Computed values

Formula; Space group; Case; expt.; Method; Average volume per atom [Å^3/atom]
SrSc4O6; Cmcm; -; -; r²SCAN; 12.1
AlCrO3; P21/m; -; -; r2SCAN+U+rVV10; 10.6
Th3AsN3; R-3; -; -; r²SCAN; 21.8
Cd4BeSe5; I-4; -; -; HSE06; 26.0
K2Zn4Mn2Si4O15; Imm2; -; volume 13.65 Å³/atom (diffraction); HSE06; 13.8
Sc2Zr; C2/m; -; -; r²SCAN; 24.2
Na2SeO3; P-3; no spin; Na2SeO3 (P21/c): volume 14.03 Å³/atom (293 K, diffraction); r²SCAN; 13.9
tetragonal CdP2; -; -; volume 23.04 Å³/atom (diffraction); HSE06; 23.4
Sr2Pd4Zn5; Fmmm; -; -; r²SCAN; 19.5
Bi3TaO7; C2221; -; -; HSE06; 14.8
SrPb2O3; Pnma; -; -; r²SCAN; 21.0
Nd2Cu3Ga5; P-4m2; -; -; r²SCAN; 18.0
ordered InSb0.125As0.875; F-43m; -; -; r2SCAN+rVV10; 28.9
GdBiSe3; Pnma; -; -; r2SCAN+rVV10; 26.6
La4SnO8; C2/m; -; -; r2SCAN+U+rVV10; 15.5
CF-type CaAl2O4; -; -; CaAl2O4 (P21/c): volume 12.76 Å³/atom (diffraction); r²SCAN; 9.4
KBiO2; C2/c; -; volume 18.92 Å³/atom (diffraction); HSEsol; 18.6
Ag2CuAsSe4; I-4; -; -; r²SCAN; 24.3
hematite (Fe2O3); -; -; volume 10.06 Å³/atom (diffraction); HSE06; 10.0
MgAl2Si2; P-3m1; -; -; r²SCAN; 19.1
Mn5Zn2Si; I4/mmm; -; -; r²SCAN; 12.8
Al16As15PS48; Cm; -; -; optB86b-vdW; 21.4
Cu2SnBr6; R-3; -; -; r2SCAN+rVV10; 26.7
Au2TlBi2; P4/nmm; -; -; r2SCAN+rVV10; 27.6